Computed values

At the DFT-PBEsol level, CuMnAs (Pmm2) (+1% biaxial strain in the (001) plane, other dimensions held) shows a mean nearest-neighbour (NN) spacing of 2.451 Å, a shortest As–X distance (X in the first shell) of 2.429 Å and a first-shell As bond distance (max.) of 2.647 Å.

According to DFT-PBE, MgCd₂Cu₃O₆ (P3m1) has a ΔHf of -0.9 eV/atom.

According to PET-OMAD-S (machine-learned potential), Ca2ZnP2 (I4/mmm) has a B0 of 42 GPa.

According to r²SCAN+rVV10, Pt₇FeNi₈ (Fmmm) has a net spin moment of 0.8 μ_B/atom.

According to DFT (LDA), PF₄I (P4/nmm) has an electron band mass of 0.48 mₑ.

At the DFT (LDA) level, InGaO₃ (Cm) (+3% uniaxial strain along [001]) shows a strain energy of 5.037 meV/atom and a uniaxial tensile stress (negative in compression) of 4.548 GPa.

According to PBE+U, SrPbCrNbO₆ (F4̄3m) has a largest atomic spin magnetic moment of 2.806 μ_B.

At the revPBE level, columbite TiO₂ shows a ΔHf of -3.0 eV/atom. In the lab, TiO2 (phase not stated) shows a formation enthalpy of -944.7 kJ/mol (298 K).

At the DFT (LDA) level, Fe₂Co₂Pd (I4mm) (+0.75% biaxial strain in the (100) plane) shows a net spin moment of 1.7 μ_B/atom.

According to DFT-PBE, Ga₇AlP₃As₅ (Cm) (+3% uniaxial strain along [001], other dimensions held) has a strain energy of 7.757 meV/atom and a uniaxial tensile stress (negative in compression) of 3.702 GPa.

According to DFT (LDA), MgCd₂CuO₄ (Amm2) (remark: doubtful: it includes the strain energy of another functional's geometry) has a ΔHf of -1.4 eV/atom.

At the HSE06@PBE level, PbMgSe2 (P3m1) (on the lattice of PbCdSe2) shows a computed electronic band gap of 1.6 eV.

At the PET-OMat-S (machine-learned potential) level, monoclinic LiYO₂ (+1.2% biaxial strain in the (001) plane) shows a mean atomic volume of 13 Å3/atom. When unstrained LiYO2 (P21/c) is measured, the volume is 12.87 Å³/atom (diffraction).

At the DFT-r2SCAN level, Nb₃AsP₂ (C2) (+2.4% biaxial strain in the (100) plane, other dimensions held) (remark: doubtful: the k-mesh, or the interpolation on it, may be too coarse) shows a shortest As–X distance (X in the first shell) of 2.607 Å.

According to DFT-PBE, MnFe₂Co (R3̄m) (+2% uniaxial strain along [11-20]) (remark: doubtful) has a net spin moment of 1.0 μ_B/atom.

At the GW (G0W0 from PBE) level, CuPt-ordered Ga₂PAs shows a computed direct gap Eg,dir of 1.839 eV. Experimentally, GaP0.5As0.5 (alloy, F-43m) has a smallest direct gap of 2.04 eV (polycrystal, 1e+17 carriers per cm³, 300 K, electroreflectance).

At the B3LYP level, LiSbSe₂ (Cm) (+3% biaxial strain in the (001) plane, other dimensions held) (remark: doubtful: the step to a band edge, which was taken from another method's bands, may not hold here) shows a computed electronic band gap of 0.9 eV.

At the DFT-PBEsol level, SrHfSb₂S₂ (P4mm) shows a computed electronic band gap of 0.0 eV.

According to DFT-PBEsol, YBiSbO₄Br (I4/mmm) (+1.5% biaxial strain in the (001) plane, other dimensions held) (remark: without LO-TO splitting) has a highest optical phonon frequency at Γ of 541 1/cm.

According to MACE-MPA-0 (machine-learned potential), Al2Sc5N7 (I-4m2) has a lowest zone-centre optic mode frequency (negative when imaginary) of 88.88 1/cm.

According to GFN1-xTB (tight binding), TaSi4C3Ge2 (P3m1) has a density of states within about 0.2 eV of the Fermi energy of 0.402 states/eV per atom.

At the SevenNet-l3i5 (machine-learned potential) level, Zr₄CdSnC₂ (P6̄m2) shows a stiffness matrix element C44 of 43.83 GPa.

At the GW (G0W0 from PBE) level, CdI2-type MgI₂ (P3̄m1) (+2% biaxial strain in the (0001) plane) shows a computed direct gap Eg,dir of 5.156 eV.

At the DFT-PBE level, LaNi₃Ga₂ (P6̄2m) shows a ΔHf of -0.5 eV/atom.

According to DFT-PBEsol, MoFeGa (I4mm) (remark: doubtful) has a density of states within about 0.2 eV of the Fermi energy of 0.749 states/eV per atom and a Fermi velocity averaged over the Fermi surface of 2.935 10⁵ m/s.

At the DFT-PBEsol level, Fe₃AuZn₂ (P3̄m1) shows a net spin moment of 1.2 μ_B/atom.

At the PET-OMat-S (machine-learned potential) level, HfZrN2 (P-6m2) shows a mean atomic volume of 12 Å3/atom.

At the DFT-PBE level, LaY₃N₄ (Cmmm) (remark: doubtful: the gap is so narrow that the bands may be crossed or inverted) shows a computed electronic band gap of 0.0 eV.

At the DFT (LDA) level, NiCu₄Al₇ (Pmmm) shows a density of states within about 0.4 eV of the Fermi energy of 0.322 states/eV per atom.

According to PBE+U, YW2CoO8 (P2) has a net spin moment of 0.2 μ_B/atom.

At the AM05 level, Zr₂HfNb₂N₅ (R3m) (remark: doubtful) shows a density of states within about 0.2 eV of the Fermi energy of 0.312 states/eV per atom.

At the PET-OMat-S (machine-learned potential) level, TiVCN (P3m1) shows a lowest zone-centre optic mode frequency (negative when imaginary) of 240.1 1/cm.